Simulation summary

[GGA-PBEsol] Rh₂Co₃Ni in C2/m, +2% strain applied along the [001] axis (remark: without LO-TO splitting): highest-frequency Γ mode without LO–TO splitting = 275 cm⁻¹
[SevenNet-0 (machine-learned potential)] RuNiCu in P4mm, on the lattice of CoNiCu (remark: without LO-TO splitting): highest-frequency Γ mode without LO–TO splitting = 327 cm⁻¹
[r2SCAN meta-GGA] FeCoNi in I4mm (remark: without LO-TO splitting): highest-frequency Γ mode without LO–TO splitting = 279 cm⁻¹
[PET-OMAD-S (machine-learned potential)] LiPdIn₂ in Fm3̄m (remark: without LO-TO splitting): highest-frequency Γ mode without LO–TO splitting = 309 cm⁻¹
[GGA-PBEsol] wurtzite beryllium sulfide, under biaxial strain of +2% in the (0001) plane (remark: without LO-TO splitting): highest-frequency Γ mode without LO–TO splitting = 601 cm⁻¹
[r2SCAN meta-GGA] K₂AgRhH₆ in P3̄m1 (remark: without LO-TO splitting): highest-frequency Γ mode without LO–TO splitting = 1838 cm⁻¹
[r2SCAN meta-GGA] K₂FeGeTe₄ in I4̄2m, +1% strain applied along the [001] axis (remark: without LO-TO splitting): highest-frequency Γ mode without LO–TO splitting = 256 cm⁻¹
[HSE06 hybrid DFT] BaPdSnSi₂ in I4mm, +4.5% [001]/[110] shear strain (remark: without LO-TO splitting): highest-frequency Γ mode without LO–TO splitting = 284 cm⁻¹
[r2SCAN meta-GGA] AgSnF₆ in P1̄, under biaxial strain of +3% in the (001) plane (remark: without LO-TO splitting): highest-frequency Γ mode without LO–TO splitting = 598 cm⁻¹
[rVV10] rubidium hexachlorozirconate in R3̄ (remark: without LO-TO splitting): highest-frequency Γ mode without LO–TO splitting = 322 cm⁻¹
[r2SCAN meta-GGA] ordered Cs₀.₂₅Rb₀.₅K₀.₂₅F in Imm2 (remark: without LO-TO splitting): highest-frequency Γ mode without LO–TO splitting = 303 cm⁻¹
[HSE06 hybrid DFT] Ba₂CdWO₆ in I4/m (remark: without LO-TO splitting): highest-frequency Γ mode without LO–TO splitting = 848 cm⁻¹; vs observed: Ba2CdWO6 (Fm-3m): highest zone-centre phonon = 845 cm⁻¹ (powder, Raman)
[r2SCAN meta-GGA] ZrHfZn in I4mm, on the lattice of ZrTiZn (remark: without LO-TO splitting): highest-frequency Γ mode without LO–TO splitting = 216 cm⁻¹
[rVV10] PtN₂O₂ in R3̄m, P = 1 GPa (remark: doubtful: it relaxed to a cell whose proportions differ from the given one's by over 8%; without LO-TO splitting): highest-frequency Γ mode without LO–TO splitting = 2415 cm⁻¹
[GGA-PBEsol] MgLuPdAg in F-43m (remark: without LO-TO splitting): highest-frequency Γ mode without LO–TO splitting = 225 cm⁻¹
[HISS+SOC] Ti₃VIn₂ in P4/mmm, P = 10 GPa (remark: without LO-TO splitting): highest-frequency Γ mode without LO–TO splitting = 323 cm⁻¹
[r2SCAN meta-GGA] Ca2SSe in R-3m, -1.5% biaxial strain in the (0001) plane (remark: without LO-TO splitting): highest-frequency Γ mode without LO–TO splitting = 274 cm⁻¹
[PET-MAD-S 1.6 (machine-learned potential)] NiAuPb2 in P-3m1, -1.2% biaxial strain in the (10-10) plane (remark: without LO-TO splitting): highest-frequency Γ mode without LO–TO splitting = 208 cm⁻¹
[PET-OMat-S (machine-learned potential)] ScRhCuSi2 in I-4m2 (remark: without LO-TO splitting): highest-frequency Γ mode without LO–TO splitting = 481 cm⁻¹
[HSE06 hybrid DFT] Zr₂Hf₃Ir in R3̄m (remark: without LO-TO splitting): highest-frequency Γ mode without LO–TO splitting = 207 cm⁻¹
[r2SCAN meta-GGA] CaV₂O₅ in Pmmn (remark: without LO-TO splitting): highest-frequency Γ mode without LO–TO splitting = 943 cm⁻¹; vs observed: highest zone-centre phonon = 956 cm⁻¹ (unpolarized infrared reflectivity)
[DFT-LDA] RbMgBiBr₆ in P312, same cell size and shape as CsMgBiBr₆ (remark: without LO-TO splitting): highest-frequency Γ mode without LO–TO splitting = 244 cm⁻¹
[r2SCAN meta-GGA] HfFe₅ in F4̄3m (remark: without LO-TO splitting): highest-frequency Γ mode without LO–TO splitting = 409 cm⁻¹
[MACE-MPA-0 (machine-learned potential)] NaInSTe in Cc (remark: without LO-TO splitting): highest-frequency Γ mode without LO–TO splitting = 302 cm⁻¹
[MACE-MPA-0 (machine-learned potential)] Ba₂Cu₃ in R3̄m (remark: without LO-TO splitting): highest-frequency Γ mode without LO–TO splitting = 125 cm⁻¹
[HSE12] Ti₂AgAl₃ in Cmmm (remark: without LO-TO splitting): highest-frequency Γ mode without LO–TO splitting = 344 cm⁻¹
[r2SCAN meta-GGA] double perovskite strontium aluminum niobate, +4.5% strain applied along the [111] axis (remark: without LO-TO splitting): highest-frequency Γ mode without LO–TO splitting = 818 cm⁻¹
[PET-MAD-S 1.6 (machine-learned potential)] Rb₃CuI₂ in Immm (remark: without LO-TO splitting): highest-frequency Γ mode without LO–TO splitting = 85 cm⁻¹
[PET-OMAD-S (machine-learned potential)] MoSi in P4/nmm (remark: without LO-TO splitting): highest-frequency Γ mode without LO–TO splitting = 363 cm⁻¹
[r2SCAN meta-GGA] ordered Sn₀.₅Ge₀.₅S₀.₂₅Te₀.₇₅ in R3m (remark: without LO-TO splitting): highest-frequency Γ mode without LO–TO splitting = 211 cm⁻¹
[GGA-PBEsol] Ni₅Sb in Cmmm (remark: without LO-TO splitting): highest-frequency Γ mode without LO–TO splitting = 271 cm⁻¹
[GGA-PBEsol] Ta₂VGe₆ in C222 (remark: without LO-TO splitting): highest-frequency Γ mode without LO–TO splitting = 276 cm⁻¹